With hybrid DFT (HSE06), we obtain for TaTiSi in Cmcm (remark: doubtful: it includes the strain energy of another functional's geometry) an E_form of -0.59 eV/atom.
With DFT (LDA), we obtain for MgCdHg2Te4 in I-42m, #121 (remark: doubtful: the gap is so narrow that the bands may be inverted) a harmonic average of the effective mass of holes over crystal directions of 0.074 m₀.
With PBEsol+SOC, we obtain for Co2AlGe in P4/mmm, #123 (at the lattice parameters of Co2AlSi) a N(E) within ~0.2 eV of E_F of 0.429 states/eV per atom, a largest local magnetic moment (spin contribution) of 0.574 μB and a largest orbital moment magnitude on any atom of 0.018 μB.
Calculations on CsKCd2P2 in P-3m1, #164 with PET-OMat-S (machine-learned potential) yield a wavenumber of the lowest-lying optical phonon at the Brillouin zone centre (negative if imaginary) of 40.96 1/cm, an average κ_L at 300 K of 0.859 W/m-K, a lattice contribution to the thermal conductivity normal to the c axis at 300 K of 1.100 W/m-K, a lattice thermal conductivity κ_L along c at 300 K of 0.377 W/m-K and an average lattice thermal conductivity of the isotopically pure crystal at 300 K of 0.863 W/m-K.
Calculations on Nb4B2SnSe in P-6m2, #187 (at the lattice parameters of Nb4B2SnS) with DFT (r2SCAN) yield a wavenumber of the lowest-lying optical phonon at the Brillouin zone centre (negative if imaginary) of 97.86 1/cm.
With MACE-MPA-0 (machine-learned potential), we obtain for AlB2-type ZrB2 in P6/mmm, #191 (+0.5% (10-10) biaxial strain) a wavenumber of the lowest-lying optical phonon at the Brillouin zone centre (negative if imaginary) of 399.5 1/cm.
Calculations on KLiZnTe2 in P3m1 with SevenNet-l3i5 (machine-learned potential) yield an elastic stiffness constant C44 of 9.53 GPa, an isotropic Poisson ratio (VRH) of 0.299, a longitudinal sound velocity v_l (polycrystalline) of 3.043 km s⁻¹, a polycrystalline shear wave velocity of 1.628 km s⁻¹ and an elastic-constant Debye temperature T_D of 173.5 K.
Calculations on CdZr2N in R3m, #160 with PET-OMat-S (machine-learned potential) yield a Voigt–Reuss–Hill shear modulus of 52.59 GPa, a Young's modulus E in the Hill approximation of 135.6 GPa, an elastic stiffness constant C11 of 197.1 GPa, an elastic stiffness constant C12 of 68.51 GPa, an elastic stiffness constant C13 of 61.65 GPa and an elastic stiffness constant C33 of 188.1 GPa.
Calculations on Sc3In3Ga2N8 in P2/m with DD-r2SCANH yield a calculated lowest direct band-gap energy E_dir of 2.725 eV.
Calculations on TiAuAl in P-6m2, #187 with rev-vdW-DF2 yield a N(E) within ~0.2 eV of E_F of 0.813 states/eV per atom and a mean carrier speed at the Fermi energy of 2.962 10⁵ m/s.
With MACE-MPA-0 (machine-learned potential), we obtain for rhombohedral BiFeO3 in R3c, #161 (remark: without LO-TO splitting) a highest-frequency Γ mode without LO–TO splitting of 558 1/cm. In experiments on BiFeO3 (R3c), the highest zone-centre phonon is 525 cm⁻¹ (rhombohedral R3c, bulk sample, E mode, Raman spectroscopy).
Calculations on V2MoTe6 in C2/m, #12 (ε_[010] = -2.25%, uniaxial) with rVV10 yield a wavenumber of the lowest-lying optical phonon at the Brillouin zone centre (negative if imaginary) of 53.07 1/cm.
With rev-vdW-DF2, we obtain for LaSc3InN5 in Imm2 a calculated lowest direct band-gap energy E_dir of 0.216 eV.
With DFT (r2SCAN), we obtain for ilmenite-type MgGeO3 (ε_[0001] = -2%, uniaxial) an a-axis length of 4.960 Å, a c of 13.47 Å, a ρ of 5.031 g/cc, an average nearest-neighbor distance of 1.890 Å, a minimum first-shell distance around O of 1.860 Å and a largest O–ligand distance in the first coordination shell of 2.156 Å. Measurements on MgGeO3 (ilmenite, R-3) find a = 4.936, c = 13.76 Å (high-pressure form). Measurements on unstrained MgGeO3 (ilmenite, R-3) find a density of 4.97 g/cm³.
Calculations on Zn5SeTe4 in Imm2, #44 with LAK (remark: doubtful: it includes the strain energy of another functional's geometry) yield an E_form of -0.65 eV/atom.
Calculations on Sc2TeS in R3m, #160 (-1% (11-20) biaxial strain) with vdW-DF yield an average volume per atom of 22.1 Å³ per atom.
With DFT (r2SCAN), we obtain for Si2CGe in P-4m2, #115 (at 7.5 gigapascals) a N(E) within ~0.2 eV of E_F of 0.152 states/eV per atom, a mean carrier speed at the Fermi energy of 4.808 10⁵ m/s, an isotropically averaged Drude plasma energy of 2.620 eV, an ω_p (basal plane) of 2.782 eV, a c-axis unscreened plasma energy of 2.261 eV and a (ρλ)_avg over directions of 40.30 10⁻¹⁶ Ω m².
With rigid-ion Morse (force field), we obtain for BaZnO2 in R-3m, #166 (remark: doubtful: it relaxed to a cell whose proportions differ from the given one's by over 8%) an average volume per atom of 22.8 Å³ per atom. Experiment gives BaZnO2 (P3121) a volume of 16.84 Å³/atom (diffraction).
Calculations on RhPdO2 in R-3m, #166 with PBEsol+DMFT yield a maximum long-time d-shell magnetic moment in the paramagnetic phase of 0.085 μB, a maximum short-time (τ = 0) d-shell moment of 1.032 μB and a mass enhancement m*/m of 1.268.
Calculations on Fe3Se4 in Fd-3m, #227 (at 5 gigapascals) with DFT (r2SCAN) (remark: doubtful) yield an average volume per atom of 18.2 Å³ per atom. Experimentally, Fe3Se4 (C2/m) at ambient pressure has a volume of 17.70 Å³/atom (diffraction).
With N12, we obtain for Fe3PdC in Pm-3m, #221 a N(E) within ~0.2 eV of E_F of 0.933 states/eV per atom, a spin polarisation of the electronic states near the Fermi level of -67.37 % and a largest local magnetic moment (spin contribution) of 1.909 μB.
With SOGGA11, we obtain for Y3PtZn2 in P-3m1 an average volume per atom of 23.0 Å³ per atom.
Calculations on CaTa2O6 in P4/mmm, #123 with DFT-PBEsol (remark: without LO-TO splitting) yield a highest-frequency Γ mode without LO–TO splitting of 916 1/cm.
Calculations on Au5Al3 in P4/mmm, #123 with DFT (r2SCAN) yield an average volume per atom of 16.3 Å³ per atom.
With SG4, we obtain for ZnTiTa in P4/nmm a calculated bandgap of 0.00 eV.
With DFT (LDA), we obtain for PdAu2Zn in P4mm, #99 a calculated bandgap of 0.00 eV.
Calculations on SiSSe in Ima2 (-1% biaxial strain in the (010) plane) with PET-OMAD-S+D3(BJ) (machine-learned potential) (remark: doubtful: it relaxed to a cell whose proportions differ from the given one's by over 8%; without LO-TO splitting) yield a highest-frequency Γ mode without LO–TO splitting of 579 1/cm.
Calculations on K2HgSe in Fm-3m with SevenNet-0 (machine-learned potential) yield a Voigt–Reuss–Hill shear modulus of 5.76 GPa, a Young's modulus E in the Hill approximation of 15.73 GPa, an elastic stiffness constant C11 of 25.18 GPa, an elastic stiffness constant C12 of 16.64 GPa, an elastic stiffness constant C44 of 7.04 GPa and an isotropic Poisson ratio (VRH) of 0.365.
With DFT-PBEsol, we obtain for LiPbSb in F-43m, #216 an E_form of -0.16 eV/atom.
Calculations on LaSeF in P63mc with DD-r2SCANH yield a calculated lowest direct band-gap energy E_dir of 4.515 eV. As measured, LaSeF (P4/nmm) has a band gap of 2.3 eV (powder, diffuse reflectance).
With DFT (r2SCAN), we obtain for La2Ni3Ga in P-6m2 a ρ of 7.158 g/cc, an average nearest-neighbor distance of 2.615 Å, an a-axis length of 4.129 Å, a c of 8.228 Å and a mean distance between the gallium site and the 3 closest atoms of 2.384 Å.
With MS-B86bl, we obtain for KMgZnBO3Cl2 in R3 an average volume per atom of 22.5 Å³ per atom.